Calculated properties

C12H4F4I2O2 (P-1) by rVV10 → Voigt–Reuss–Hill shear modulus 4.52 GPa, Young's modulus (Voigt–Reuss–Hill average) 12.15 GPa, Poisson's ratio (Voigt–Reuss–Hill average) 0.345
WFeIr2 (P4/mmm) by HSE06 → elastic-constant Debye temperature T_D 486.7 K
LaAuZnBi2 (P3m1) by GGA-PBEsol (remark: without LO-TO splitting) → highest phonon wavenumber at q = 0 (without LO–TO splitting) 155 cm⁻¹
SnZnSSe (P3m1), biaxially strained by +3% in the (0001) plane by evGW0@r2SCAN → calculated direct band gap 1.420 eV
Mg2Sc2Au (I4/mmm) by GGA-PBEsol → DOS within ~0.2 eV of E_F 0.977 states/eV per atom, Voigt–Reuss–Hill shear modulus 33.47 GPa, Young's modulus (Voigt–Reuss–Hill average) 84.65 GPa, C11 92.24 GPa, C12 46.80 GPa, C13 47.34 GPa
YTaGa (P4/nmm) by LDA → calculated bandgap energy 0.00 eV
GdCN2F (Cmcm), keeping the LaCN2F lattice by HSE06 → maximum local spin moment 6.857 μ_B
Pt4Cu3Al (I4/mmm), biaxially strained by -1% in the (001) plane by r²SCAN → mean atomic volume 13.6 Å³/atom
Mo2IrCo5 (Amm2) by MACE-MPA-0 (machine-learned potential) → mean atomic volume 12.2 Å³/atom
TiZrW2C4 (P2/m) by HSE06 → mean atomic volume 10.7 Å³/atom
CoMn (P-3m1) by LDA → DOS within ~0.4 eV of E_F 1.533 states/eV per atom, near-E_F spin polarization 7.17 %, maximum local spin moment 2.186 μ_B
gupeiite (Fe3Si) by revTPSS → DOS within ~0.2 eV of E_F 0.718 states/eV per atom, mean Fermi velocity ⟨v_F⟩ 2.712 10⁵ m/s, near-E_F spin polarization -8.96 %, maximum local spin moment 2.495 μ_B; vs lab value: ordered moment = 1.2 μB (for Fe)
K2BaMnV2O8 (P-3m1), biaxially strained by -2% in the (11-20) plane by r²SCAN → electron effective mass m* 1.88 m_e
Ta4V6GeSi (P-3m1), biaxially strained by +2% in the (0001) plane by SCAN → DOS within ~0.4 eV of E_F 1.066 states/eV per atom
USn2 (Cmmm) by r²SCAN → calculated bandgap energy 0.00 eV
CdCoF5 (Immm), FM by N12 → magnetization M 0.41 μ_B/atom
LaLuTa2N4O2 (Fmm2) by r²SCAN → mean atomic volume 12.6 Å³/atom
Fe2Ir4Cu3 (C2/m) by HSE06 → magnetization M 0.99 μ_B/atom
NiPb4 (P3_121) by SevenNet-l3i5 (machine-learned potential) → E_form 0.04 eV per atom
Fe3Co3Cu4 (P3m1), keeping the Fe3Co3Pd4 lattice by HSE06 → DOS within ~0.2 eV of E_F 0.324 states/eV per atom, near-E_F spin polarization -29.26 %, maximum local spin moment 3.337 μ_B
ScV2Ga4 (I4/mmm) by AM05 (remark: doubtful: it includes the strain energy of another functional's geometry) → E_form -0.47 eV per atom
Hf5S2Se4Te4 (P3m1) by rev-vdW-DF2 → DOS within ~0.4 eV of E_F 0.254 states/eV per atom
Ca2Al3GaTe8 (C2) by PET-OMAD-S (machine-learned potential) (remark: doubtful: it relaxed to a cell whose proportions differ from the given one's by over 8%; without LO-TO splitting) → highest phonon wavenumber at q = 0 (without LO–TO splitting) 338 cm⁻¹
HfTi5Ga4 (P4/m), keeping the HfTi5Si4 lattice by WC → calculated bandgap energy 0.00 eV